{"formula": "CrO(OH)", "sg": "R3m, no. 160", "xc": "PBE+U", "density [g/cm³]": 3.91, "experiment": "CrO(OH) (bracewellite, Pnma): density 4.47 g/cm³ (single crystal)"}
{"formula": "Pb2MoO5", "sg": "C2/m, no. 12", "xc": "PBE", "formation energy [eV/atom]": -1.67, "experiment": "formation enthalpy -1274 kJ/mol (298.15 K, solution calorimetry)"}
{"formula": "Cs2Fe2V2O9", "sg": "P-3m1, no. 164", "xc": "r2SCAN+U", "magnetic moment [μB/atom]": 0.00}
{"formula": "PbI2", "sg": "Fd-3m, no. 227", "xc": "r2SCAN+rVV10", "calculated band gap [eV]": 3.01, "experiment": "PbI2 (P-3m1): band gap 2.55 eV (a direct gap, at about 4 K, from the exciton series)"}
{"formula": "CrTi2O6", "sg": "C2/m, no. 12", "xc": "r2SCAN+U", "largest atomic moment [μB]": 1.82, "magnetisation [T]": 0.26, "lead of parallel spins over the best other order [meV per magnetic atom]": 4}
{"formula": "scheelite-type PbMoO4", "xc": "r²SCAN", "volume [Å³/atom]": 15.0, "experiment": "volume 14.90 Å³/atom (diffraction)"}
{"formula": "ordered Zr0.25Ti0.75Ni3", "sg": "P-3m1, no. 164", "xc": "r²SCAN", "formation energy [eV/atom]": -0.45}
{"formula": "NaCuMn2F8", "sg": "P-1", "xc": "r²SCAN", "magnetic moment [μB/atom]": 0.67}